Simulation summary

* LiMo3Te6 (space group P-3m1): PBE+D3(BJ) volume 22.8 Å³ per atom
* Sr$_{2}$TiMnO$_{6}$ (space group P4/mmm, no. 123), [110]–[001] shear strain: +4.5%: PBE (remark: not the ground state) largest spin moment on one atom 2.585 μB
* SrHfS$_{3}$ (space group P3m1, no. 156): PBE calculated band gap 1.34 eV
* BaSrF$_{4}$ (space group P4/nmm, no. 129): PET-MAD-S 1.6 (machine-learned potential) bulk modulus 66 GPa
* PdP2 (space group C2/c), +1.5% biaxial strain in the (001) plane: PBEsol (remark: without LO-TO splitting) top optical phonon 450 cm⁻¹
* cubic AlF$_{3}$: PBEsol bulk modulus 131 GPa [measured: AlF3 (R-3c): bulk modulus 53.06 GPa (powder, 295 K, diamond-anvil X-ray diffraction)]
* LiLaV$_{2}$O$_{7}$ (space group I-4m2, no. 119): PBEsol (remark: doubtful: the gap is so narrow that the bands may be inverted) mean electron mass 0.41 electron masses
* Ge$_{3}$N$_{4}$ (space group P31c, no. 159): PBEsol calculated band gap 2.23 eV
* WPBi (space group Pmn2$_{1}$, no. 31): PBE energy of formation 0.28 eV per atom
* Fe2CoNi (space group P2/m), +2% uniaxial strain along [010], other dimensions held: PBEsol net moment 1.88 μB per atom
* Ag$_{2}$ScAlO$_{4}$ (space group P-6m2, no. 187), using the Ag$_{2}$GaAlO$_{4}$ cell parameters: r2SCAN calculated band gap 1.95 eV
* AlN (space group P6$_{3}$/mmc, no. 194): WC mean electron mass 0.29 electron masses